Calculated properties

With HSE06 hybrid DFT, we obtain for tetragonal CdZnO2 (P-4m2) (ε_biax = -1.2% in the (001) plane) a calculated band gap of 1.43 eV.

In experiments on CdIn2Te4 (I-4), the band gap is 1.27 eV (optical absorption). With PBEsol0, we obtain for defect chalcopyrite cadmium indium telluride (I-4) a calculated band gap of 2.08 eV.

With r2SCAN meta-GGA, we obtain for SrSiSb (R3) (at 1.5 GPa) a calculated band gap of 0.00 eV.

With SCAN, we obtain for cubic LaFeS3 (Pm-3m) a calculated band gap of 0.00 eV.

With HSE06 hybrid DFT, we obtain for pyrochlore lutetium titanate (Fd-3m) a calculated band gap of 4.26 eV.

Calculations on rhombohedral GeSi13 (R3m) (+2% (0001) biaxial strain, out-of-plane dimension fixed) with GFN1-xTB (tight binding) yield a calculated band gap of 0.40 eV.

Calculations on hexagonal Ge3Si3N8 (P-6) (+1.5% axial strain in the [1-100] direction) with HSE06 hybrid DFT yield a calculated band gap of 4.58 eV.

Calculations on trigonal TiTaTe4 (P-3m1) with LDA (VWN) yield a calculated band gap of 0.00 eV.

With DFT (PBE), we obtain for Zr4Co7Ge6 (Im-3m) a calculated band gap of 0.00 eV.

Calculations on a free-standing 2D crystal of SnGeSe2 (ε_biax = +1.2% in plane) with PW91 (remark: doubtful: the k-points may have missed a band edge, or a crossing of bands) yield a calculated band gap of 1.22 eV.

Calculations on cubic K2SnCl6 (Fm-3m) (-1% uniaxial strain along [111]) with PBE0@PBE yield a calculated band gap of 4.53 eV.

With DFT-LDA, we obtain for trigonal In3GaN4 (P3m1) (remark: doubtful: the gap is so narrow that the bands may be crossed or inverted) a calculated band gap of 0.07 eV.

Calculations on trigonal W2SSeTe2 (P3m1) (ε_biax = -3% in the (0001) plane) with GW (G0W0@PBE) yield a calculated band gap of 1.05 eV.

Calculations on a sheet of HfS2 with HSEsol yield a calculated band gap of 2.06 eV.

With PBE0@PBE, we obtain for tetragonal K2ZnF2Cl2 (I4/mmm) a calculated band gap of 6.21 eV.

With TPSS, we obtain for tetragonal Pb2TiRuO6 (P4/mmm) a calculated band gap of 0.00 eV.